With PW91, we obtain for the (11-20) surface of Zn2SeTe (P3m1) (4.1 Å film) an electron affinity of 2.74 eV. With GGA-PBEsol, we obtain for the (110) surface of CsCl-type RbBr (Pm-3m) (8.6 Å film) an electron affinity of 1.59 eV. Calculations on the zinc-blende SiC(1 1 0) surface (film thickness: 4.6 Å, termination: H) with r²SCAN+D3(BJ) yield an electron affinity of 2.35 eV. Calculations on the (100) surface of AlB2N3 (Imm2) (6.8 Å film) with HSEsol yield an electron affinity of 2.96 eV. With GGA-PBE, we obtain for the trigonal MgCd2Te3(11-20) surface (P3m1, trigonal) (d_slab = 9.3 Å) an electron affinity of 3.81 eV. With MS2, we obtain for the monoclinic In2GaAlAs4(0 1 0) surface (Cm, monoclinic) (d_slab = 10.5 Å) an electron affinity of 4.14 eV. Calculations on the (100) surface of SiO2 (P21) (4.3 Å film) with PBE0@PBE yield an electron affinity of 1.90 eV. Experiment gives SiO2 (phase not stated) an electron affinity of 0.9 eV. Calculations on a sheet of Bi2InSbS2Te4 with revPBE+D3(BJ) (remark: doubtful) yield an electron affinity of 4.28 eV. With HSE, we obtain for a sheet of GeBiSbTe4 (R3m) (1 layer) (remark: doubtful) an electron affinity of 4.18 eV. With GGA-PBEsol, we obtain for the tetragonal BaSrHf2O6(1 0 0) surface (I-42m, tetragonal) (d_slab = 11.6 Å) an electron affinity of 2.19 eV. Calculations on the diamond cubic Si(1 1 0) surface (Fd-3m, cubic) (film thickness: 3.8 Å, termination: H) with GGA-PBE yield an electron affinity of 2.97 eV. With GGA-PBE, we obtain for the monoclinic YInScAlN4(0 1 0) surface (Cm, monoclinic) (d_slab = 5.3 Å) an electron affinity of 3.07 eV. With GGA-PBE, we obtain for the monoclinic CdHg2Zn2Te5(0 1 0) surface (Cm, monoclinic) (d_slab = 6.6 Å) an electron affinity of 3.28 eV. With PBE+D3, we obtain for the wurtzite AlP(10-10) surface (d_slab = 6.7 Å) an electron affinity of 3.88 eV. With HSE06@PBE, we obtain for the cubic Na2PtH6(1 1 0) surface (Fm-3m, cubic) (d_slab = 7.7 Å) an electron affinity of 2.21 eV. With HSE06@PBE, we obtain for the orthorhombic GaCl2(0 0 1) surface (Pnna, orthorhombic) (d_slab = 4.7 Å) an electron affinity of 2.38 eV. Calculations on the orthorhombic SrCa2MgPb2(1 0 0) surface (Pmn21, orthorhombic) (d_slab = 5.1 Å) with GGA-PBEsol yield an electron affinity of 1.37 eV. Calculations on a sheet of 1T-PtSe2 (P-3m1) (2 layers) with r²SCAN yield an electron affinity of 4.69 eV. With HSE06@PBE, we obtain for a 2D form of monoclinic YCl3 (C2/m, monoclinic) (2-layer slab) an electron affinity of 2.83 eV. Calculations on the trigonal Ge2SiC(11-20) surface (P3m1, trigonal) (d_slab = 7.2 Å) with PBE+D3(BJ) yield an electron affinity of 4.49 eV. With GGA-PBEsol, we obtain for the monoclinic ordered Mg0.8Zn0.2O(1 0 0) surface (C2/m, monoclinic) (d_slab = 8.6 Å) an electron affinity of 4.30 eV. With HSE06@PBE, we obtain for the (11-20) surface of wurtzite CdTe (P63mc) (6.9 Å film) an electron affinity of 3.33 eV. Measurements on CdTe (F-43m) find an electron affinity of 4.28 eV. With r²SCAN+rVV10, we obtain for a 2D form of monoclinic Bi4Sb2STe8 (C2/m, monoclinic) (2-layer slab) an electron affinity of 4.50 eV. Calculations on the trigonal ordered Ga0.5Al0.5N(11-20) surface (P3m1, trigonal) (d_slab = 9.4 Å) with HSE06@PBE yield an electron affinity of 3.10 eV. With DFT-LDA, we obtain for the (111) surface of cubic BaF2 (Fm-3m) (14.5 Å film) an electron affinity of 1.55 eV. Calculations on a sheet of Ge5SiP6 (Cm) (2 layers) with PBE0@PBE yield an electron affinity of 3.56 eV. With RPBE, we obtain for the 4H-Ge(0001) surface (film thickness: 13.3 Å, termination: H) an electron affinity of 4.27 eV. With HSE06@PBE, we obtain for a sheet of PbSnSe2 (remark: doubtful) an electron affinity of 2.82 eV. With rev-vdW-DF2, we obtain for a neutral Te vacancy (site 7 of 9) in a sheet of Bi5SbTe9 (30-atom cell) (remark: doubtful) an electron affinity of 4.46 eV. With vdW-DF-C09, we obtain for a sheet of Janus PtSSe (P3m1) (2 layers) (remark: doubtful) an electron affinity of 4.33 eV. Calculations on the trigonal ordered In0.5Al0.5As(11-20) surface (P3m1, trigonal) (d_slab = 6.2 Å) with GGA-PBEsol yield an electron affinity of 4.48 eV. Calculations on a 2D form of monoclinic Sn3S2Se4 (C2/m, monoclinic) (2-layer slab) with HSE06@PBE yield an electron affinity of 5.01 eV.